Q: What does r2SCAN meta-GGA give for Ge3Si3N8 (P31c) (+3% biaxial strain in the (0001) plane, other dimensions held)?
A: The hole conductivity effective mass (directional harmonic mean) is 1.325 m_e and the average in-plane stress (tensile positive) is 13.70 GPa.

Task: estimate the DFT (PBE) result for tetragonal LiMnAs (P4/nmm) (under biaxial strain of +1% in the (001) plane).
Answer: magnetization M 0.00 μB per atom

Q: What does PET-MAD-S 1.6 (machine-learned potential) give for tetragonal TeMoS6 (P4/mmm)?
A: The frequency of the lowest Γ-point optical mode (negative values denote imaginary frequencies) is -198.3 cm⁻¹.

Task: estimate the DFT (PBEsol) result for Sr2HfTiO6 (Pmm2) (+3.6% shear strain between [001] and [010]).
Answer: mean nearest-neighbour distance 2.086 Å, shortest Sr nearest-neighbour distance 2.659 Å and longest Sr–X distance (X = first-shell neighbor) 3.208 Å

Task: estimate the revTPSS result for hexagonal GaAlNP (P-6m2).
Answer: mean atomic volume 15.3 Å³ per atom

Task: estimate the PET-OMAD-S (machine-learned potential) result for rhombohedral Ta3MoSe6 (R3).
Answer: B0 123 GPa

Task: estimate the r2SCAN meta-GGA result for tetragonal Pb2TiSnO6 (I4mm) (under biaxial strain of +1.6% in the (001) plane).
Answer: theoretical E_gap 2.87 eV

Q: What does revPBE+D3(BJ) give for trigonal GaAlN2 (P3m1) (uniaxial [0001] strain of +1%)?
A: The strain energy is 1.121 meV atom⁻¹ and the σ (uniaxial, tension positive) is 3.444 GPa.

Q: What does PET-OMAD-S (machine-learned potential) give for Sn5STe4 (I4/mmm) (-1.5% uniaxial strain along [001])?
A: The mean atomic volume is 29.1 Å³ per atom.

Task: estimate the DFT (PBEsol) result for monoclinic Zn2HfSnO6 (P21/c) (+3% biaxial strain in (010), no Poisson relaxation).
Answer: mean nearest-neighbour distance 2.050 Å, shortest Sn nearest-neighbour distance 2.061 Å and longest Sn–X distance (X = first-shell neighbor) 2.183 Å

Task: estimate the SevenNet-l3i5+D3(BJ) (machine-learned potential) result for rhombohedral titanium orthosilicate (R-3m).
Answer: formation enthalpy -2.78 eV per atom

Task: estimate the rSCAN result for hexagonal WAsBr (P-6m2) (remark: doubtful: it includes the strain energy of another functional's geometry).
Answer: formation enthalpy 0.22 eV per atom

Q: What does LAK give for cubic potassium triiodomercurate(II) (Pm-3m)?
A: The DOS near EF (about ±0.2 eV) is 0.217 states/eV per atom.

Task: estimate the r2SCAN meta-GGA result for orthorhombic HfTiSe4 (Cmmm).
Answer: formation enthalpy -1.27 eV per atom

Task: estimate the optB88-vdW result for hexagonal ReSSe (P-6m2).
Answer: formation enthalpy -0.27 eV per atom

Task: estimate the MACE-MPA-0 (machine-learned potential) result for cubic Ag2AuSn (F-43m).
Answer: formation enthalpy -0.04 eV per atom

Task: estimate the PET-OMat-S (machine-learned potential) result for Pd2PSb2Cl (P21).
Answer: mean atomic volume 21.1 Å³ per atom

Task: estimate the DFT (PBEsol) result for SnPb5C4Ge2 (P3m1).
Answer: mean atomic volume 21.4 Å³ per atom

Q: What does MS2 give for KNbO3 (P4mm)?
A: The theoretical E_gap is 1.91 eV.

Q: What does MACE-MPA-0 (machine-learned potential) give for monoclinic InAl2AsSb2 (Cm) (lattice fixed to that of GaAl2AsSb2)?
A: The B0 is 70 GPa.

Task: estimate the DFT (PBE) result for tetragonal Pb2HfZrO6 (P4/mmm) (remark: doubtful).
Answer: hole conductivity effective mass (directional harmonic mean) 1.696 m_e

Q: What does optB88-vdW give for CoPtNi2Si4 (Pm) (+1.6% uniaxial strain along [100])?
A: The DOS near EF (about ±0.2 eV) is 0.281 states/eV per atom.

Task: estimate the HSE06@PBE result for YGa2AlP4 (Pm).
Answer: theoretical E_gap 1.72 eV

Task: estimate the GFN1-xTB (tight binding) result for 4H-carborundum (under biaxial strain of -1.5% in the (0001) plane).
Answer: mean atomic volume 11.0 Å³ per atom
When unstrained SiC (R3m) is measured, the volume is 10.33 Å³/atom (diffraction).